Ta8AlGaGe2 [P422] (-2.4% biaxial strain in the (001) plane) was studied in PBEsol, where its volume equals 16.1 Å³ per atom. Cd5 S3 Se1 Te1 [R3m, rhombohedral] was studied in Stillinger-Weber (force field), where its volume equals 27.0 Å³ per atom. Within mBEEF, Rb2InScS4 [P2/m] is found to have a volume of 25.4 Å³ per atom. Within WC, ordered ScSe0.5Te0.5 [P63/mmc, hexagonal] is found to have a volume of 22.2 Å³ per atom. Within PBEsol, Ga1 Ir2 Si1 Sr2 [P4mm, tetragonal] is found to have a volume of 22.5 Å³ per atom. Cd4ZnSTe4 [R3m] was studied in Stillinger-Weber (force field), where its volume equals 30.8 Å³ per atom. Within r²SCAN+rVV10, Be2Hg2Zn3Te7 [R3m] is found to have a volume of 28.2 Å³ per atom. Sc2LaNi [P4mm] was studied in PET-OMat-S (machine-learned potential), where its volume equals 23.4 Å³ per atom. Br1 Cl1 H2 O2 Rb4 [Pm, monoclinic] was studied in r²SCAN, where its volume equals 25.3 Å³ per atom. Al1 Ga2 In1 O6 [P1, triclinic] was studied in PBE0, where its volume equals 10.3 Å³ per atom. Al2 C1 S1 [I-42d, tetragonal] was studied in PET-OMat-S+D3(BJ) (machine-learned potential), where its volume equals 15.1 Å³ per atom. C49 TiSi2 [Cmcm] was studied in r²SCAN+D3(BJ), where its volume equals 13.8 Å³ per atom. Measurements on TiSi2 (Fddd) find a volume of 14.14 Å³/atom (diffraction). Within SevenNet-l3i5 (machine-learned potential), Ag2 Ni5 Pd3 [C2, monoclinic] is found to have a volume of 13.7 Å³ per atom. Ba1 Rh2 Sn1 [R-3m, rhombohedral] was studied in PBEsol, where its volume equals 24.6 Å³ per atom. As1 Cd1 Se1 Y1 [R3m, rhombohedral] was studied in LDA, where its volume equals 29.4 Å³ per atom. Al2 Fe3 Mo1 [P3m1, trigonal] was studied in MACE-MPA-0 (machine-learned potential), where its volume equals 12.9 Å³ per atom.